Computed values

[rVV10] CoSb3 skutterudite: bulk modulus = 78 GPa [experimental value: bulk modulus 82 GPa (skutterudite, 298 K, 95% dense)]
[HSE06] Bi12SiO20 (space group I23), on the r2SCAN structure: calculated band gap = 3.6 eV [experimental value: band gap 3.25 eV (single crystal, spectroscopic ellipsometry)]
[G0W0 from PBE] monoclinic Pb2NbO8Se2Cl (space group #4), r2SCAN-optimized structure: calculated band gap = 4.3 eV [experimental value: Pb2NbO8Se2Cl (monoclinic): band gap 3.67 eV]
[rVV10] NH4Cl (space group P-43m): bulk modulus = 29 GPa [experimental value: NH4Cl (solid, Pm-3m): bulk modulus 17.8 GPa (298 K, adiabatic)]
[r2SCAN] alpha-InCl (space group P213): volume = 30 Å³ per atom [experimental value: volume 29.56 Å³/atom (diffraction)]
[PBE+D3] hcp Os: volume = 14 Å³ per atom [experimental value: volume 13.99 Å³/atom (diffraction)]
[r2SCAN+D4] monoclinic CoPS3 (space group #12): longitudinal speed of sound = 4.53 km/s, transverse speed of sound = 2.63 km/s, Debye temperature = 282 K
[LAK] orthorhombic CsPbBr3 (space group Pnma), on the r2SCAN+rVV10 structure (remark: it relaxed far from the starting structure): calculated band gap = 2.6 eV